Simulation summary

cubic PbZrO3 [Pm-3m]
functional: r2SCAN meta-GGA
volume: 14 Å³/atom
measured: PbZrO3 (Pbam): volume = 14.25 Å³/atom (300 K, diffraction)

rock-salt CTi [Fm3̄m]
functional: DFT (PBEsol)
volume: 10 Å³/atom
measured: volume = 10.13 Å³/atom (diffraction)

ClP₂SrTa [Ima2], biaxially strained by +2.4% in the (001) plane
functional: PET-OMAD-S (machine-learned potential)
volume: 23 Å³/atom

MoPd₃Si₃W₂ [I4mm]
functional: PET-MAD-S 1.6 (machine-learned potential)
remark: doubtful: it relaxed to a cell whose proportions differ from the given one's by over 8%
volume: 14 Å³/atom

rock-salt TiN [Fm-3m], -2% biaxial strain in the (110) plane
functional: PET-MAD-S 1.6 (machine-learned potential)
volume: 9 Å³/atom
measured: unstrained TiN (Fm-3m): volume = 9.51 Å³/atom (diffraction)

FH₂La [P6/mmm], under uniaxial strain of +1% in the [112̄0] direction
functional: PET-OMAD-S (machine-learned potential)
volume: 17 Å³/atom

Ge₂Ni₃PdSi₂ [Pm], biaxially strained by +2.4% in the (100) plane
functional: PET-OMat-S (machine-learned potential)
volume: 14 Å³/atom

CGe₂Si₄Sn [P3m1], P3m1 configuration, 27% heteroatomic pairs
functional: DFT (PBE)
volume: 20 Å³/atom

HfO₄Sn [Pnc2]
functional: PET-OMat-S (machine-learned potential)
volume: 12 Å³/atom

ordered PbS₀.₅Se₀.₅ [R3̄m], pressurized to 2 GPa
functional: DFT (PBEsol)
volume: 26 Å³/atom

Al₁₁Ti₃W₂ [P4mm], under uniaxial strain of -0.8% in the [110] direction
functional: DFT (PBEsol)
volume: 15 Å³/atom

AlB₃N₄ [Imm2], pressurized to 2 GPa
functional: GFN1-xTB (tight binding)
volume: 10 Å³/atom